* Mg5SeS4 [R3m], Br on S's site: a hydrogen-like model (on r2SCAN's band mass) (remark: a hydrogen-like estimate) E_C − E_D for Br (HSE06) 0.03 eV, deepest defect level from the nearest band edge (HSE06) 0.03 eV
* Hf7B10N2 [P-6m2], (0001) surface: DFT (PBEsol) E_surf 3.08 J m-2
* TiW4C5 (10-11) [P6_3/mmc]: DFT (r2SCAN) E_surf 3.59 J m-2
* MgZn4S5 [P3m1]: a hybrid's calculation of manganese's light (HSE06 ΔSCF on r2SCAN+U's structure, scaled to measurement) luminescence energy of divalent manganese 1.88 eV
* InTi3N2 [P6_3/mmc], neutral Va_In defect: DFT (r2SCAN) change in total supercell magnetisation on introducing a vacancy 0.00 μ_B
* Fe3Zn [P4_2/mcm]: DFT (r2SCAN) bulk modulus K 151 GPa
* BaSr(O2)2 [C2/m]: DFT (r2SCAN) bulk modulus K 56 GPa
* YSn4Te2 [P-3m1]: DFT (PBEsol) magnetic moment 0.00 μB/atom
* W2O7 [I-4]: DFT (r2SCAN) (remark: the magnetic order is undecided) magnetic moment 0.11 μB/atom
* Tl2CdO2 [R-3m]: an optimally tuned hybrid (PBE-based, with a spin-orbit correction) calculated lowest direct band gap minus fundamental band gap from the optimally tuned hybrid 0.86 eV
* In7Ga8Al16SbO48 [P2]: hybrid DFT (HSE06) calculated bandgap 2.95 eV
* VW4Pb [I4/mmm]: DFT (r2SCAN) V/N 17.9 Å³/atom
* LiHfAl2 [Fm-3m]: DFT (PBEsol) magnetic moment 0.00 μB/atom
* AgS [R-3m]: r2SCAN+rVV10 ΔE_f 0.06 eV per atom
* GeTeO4 [P2_1/m]: r2SCAN+D4 ΔE_f -1.41 eV per atom
* Rb2CuTaTe4 [Fddd]: r2SCAN+rVV10 density 5.33 g cm⁻³, E_hull (compound itself excluded from the hull) 7 meV atom⁻¹, cohesive energy (E_coh) 3.76 eV per atom
* Ca2MgIr2 [Immm]: DFT (r2SCAN) (remark: the magnetic order is undecided) magnetic moment 0.11 μB/atom
* RhPd3ZnIn3 [P4/nmm], (114) surface: DFT (r2SCAN) work function Φ 4.61 eV
* Nd5NSe4 [P21/m], (211) surface: DFT (r2SCAN) NH3 adsorption energy ΔE_ads in the molecular state from r2SCAN -0.83 eV
* HgCd3Te2Se2 [Pmn2_1]: r2SCAN+rVV10 calculated bandgap 0.57 eV
* CuAl2O4 [P4122], (110) surface: r2SCAN+U IP 6.11 eV
* HfTaMn4 (10-10) [P-6m2]: DFT (r2SCAN) E_surf 2.30 J m-2
* Ca4Ta2O9 [P-3c1]: DFT (r2SCAN) density 5.49 g cm⁻³, E_hull (compound itself excluded from the hull) 16 meV atom⁻¹, cohesive energy (E_coh) 6.63 eV per atom
* MoGa6Al7Sb6As7Se [P1]: r2SCAN+rVV10 density 4.72 g cm⁻³, E_hull (compound itself excluded from the hull) 188 meV atom⁻¹, cohesive energy (E_coh) 3.51 eV per atom
* BaZr4Re3Bi [P4/nmm]: DFT (PBEsol) density 10.22 g cm⁻³, E_hull (compound itself excluded from the hull) 74 meV atom⁻¹, N(E_F) 0.67 per eV per atom
* Y6Zr3O13Cl2F2 (10-17) [R-3m]: r2SCAN+rVV10 E_surf 0.95 J m-2
* Sn3Ta7O20 [C2/c]: DFT (r2SCAN) (remark: the magnetic order is undecided) largest local moment 0.10 μ_B, μ_0M_s 0.03 T, absolute DOS spin polarization at E_F 60 %, magnetic energy difference ΔE = E_other − E_FM (lowest-energy other order) 2 meV per magnetic atom
* SnTaS2 [P6_3/mmc]: r2SCAN+rVV10 density 7.29 g cm⁻³, E_hull (compound itself excluded from the hull) -19 meV atom⁻¹, cohesive energy (E_coh) 5.46 eV per atom, N(E_F) 0.24 per eV per atom; vs experiment: density = 7.31 g/cm³ (density from cell, neutron powder diffraction)
* NiIn8Se7 (0001) [R3m], non-spin-polarized: r2SCAN+rVV10 E_surf 0.24 J m-2
* In8Ge7O24(CO4) [Cm], (11-1) slab: DFT (r2SCAN) E_surf 0.97 J m-2
* InSn2S6 [P-3m1]: r2SCAN+rVV10 (remark: the magnetic order is undecided) largest local moment 0.37 μ_B, μ_0M_s 0.06 T, absolute DOS spin polarization at E_F 98 %, magnetic energy difference ΔE = E_other − E_FM (lowest-energy other order) 0.0 meV per magnetic atom
* Pb21BiV6O28(PO4)7 [R3]: r2SCAN+rVV10 V/N 14.4 Å³/atom